First-principles data

cinnabar mercury telluride by PBE -> mean electron effective mass 0.50 m_e; vs lab value: HgTe (zincblende): electron mass 0.03 m_e (density-of-states)
Sr2RuSnO6 (C2/m, #12), +3% uniaxial strain parallel to [001] by PBEsol -> net magnetic moment 0.20 μB/atom
YSc4N5 (C2/m, #12), biaxially strained by +1% in the (001) plane by PBEsol -> volume 12.0 Å³/atom
ordered In0.75Ga0.25N (P3m1, #156), biaxially strained by -1% in the (0001) plane by PBE -> strain normal to the (0001) plane 0.639 %
aluminum tantalate (P1, #1), ordered Cm structure with 62% unlike-atom pairs by SevenNet-l3i5 (machine-learned potential) -> volume 12.7 Å³/atom; vs lab value: AlTaO4 (C2/m): volume 11.73 Å³/atom (diffraction)
ScGa (Pm-3m, #221) by PBE -> density 5.026 g/cm³, mean distance to the nearest neighbour 2.909 Å, lattice constant a 3.359 Å, mean distance from the Ga site to its 8 nearest neighbours 2.909 Å
LaAs (P63/mmc), started as wurtzite by HSE06 (remark: doubtful: the step to a band edge, which was taken from another method's bands, may not hold here) -> calculated band gap 0.40 eV
HfPtSi2 (Pmn21, #31), biaxially strained by -1.2% in the (001) plane by PBE -> density of states within about 0.2 eV of the Fermi level 0.299 states/eV per atom, energy relative to the unstrained cell 3.705 meV/atom, mean in-plane stress, positive in tension -3.142 GPa